{"compound": "tetragonal ordered W0.5Mo0.5O3", "space_group": "P4cc, no. 103", "system": "-2.4% (001) biaxial strain", "method": "DFT-PBEsol", "softest optical mode frequency at q = 0 (negative if unstable) [cm-1]": -88.41}
{"compound": "hexagonal mercuric sulfide (HgS)", "space_group": "P63mc, no. 186", "method": "Stillinger-Weber (force field)", "volume [Å^3/atom]": 25.1, "experimental value": "HgS (F-43m): volume 25.05 Å³/atom (diffraction)"}
{"compound": "tetragonal Zn6S5Se", "space_group": "P-4m2, no. 115", "system": "+4.5% strain along [110], no Poisson relaxation", "method": "Stillinger-Weber (force field)", "strain energy [meV atom⁻¹]": 13.07, "axial stress under uniaxial loading (tensile positive) [GPa]": 4.569}
{"compound": "monoclinic GaIn3Cu4O8", "space_group": "C2/m, no. 12", "method": "MACE-MPA-0+D3(BJ) (machine-learned potential)", "G_VRH [GPa]": 36.15, "E_VRH [GPa]": 98.82, "Poisson's ratio from the Hill-averaged bulk and shear moduli": 0.367, "longitudinal sound velocity v_l (polycrystalline) [km s⁻¹]": 5.265, "polycrystalline shear wave velocity [km s⁻¹]": 2.414, "elastic-constant Debye temperature T_D [K]": 341.6}